B3LYP run on CsCl-type CsI [Pm-3m] finished: lattice parameter a = 4.767 Å; vs observed: a = 4.56 Å (CsCl type)
r²SCAN run on rock-salt CaO, on the r2SCAN+D4 structure finished: optical dielectric constant = 3.52; vs observed: electronic permittivity = 3.28 (NaCl type)
GGA-PBE run on C14 ScFe₂ finished: mean atomic volume = 14.0 Å^3/atom; vs observed: ScFe2 (Fd-3m): volume = 14.53 Å³/atom (diffraction)
BEEF-vdW run on neodymium orthoferrite (NdFeO₃) (remark: in its own antiferromagnetic order; 4f moments left out) finished: magnetic moment = 0.00 μ_B/atom
HSE run on Pb3O4 [P42/mbc] finished: heat of formation = -0.96 eV atom⁻¹; vs observed: formation enthalpy = -723 kJ/mol, or -1.07 eV/atom (298 K)
HSEsol run on CaV₂O₆ [C2/m, no. 12] (remark: of the electrons alone, at long wavelengths) finished: refraction index = 1.84, birefringence magnitude = 0.171
r²SCAN0 run on rock-salt LiCl [Fm-3m] finished: C33 = 62.5 GPa, C44 = 28.3 GPa, C66 = 28.3 GPa; vs observed: C44 = 24.9 GPa (rock salt, single crystal)
GGA-PBEsol run on zinc-blende GaAs [F-43m] finished: mean atomic volume = 22.7 Å^3/atom; vs observed: volume = 22.59 Å³/atom (diffraction)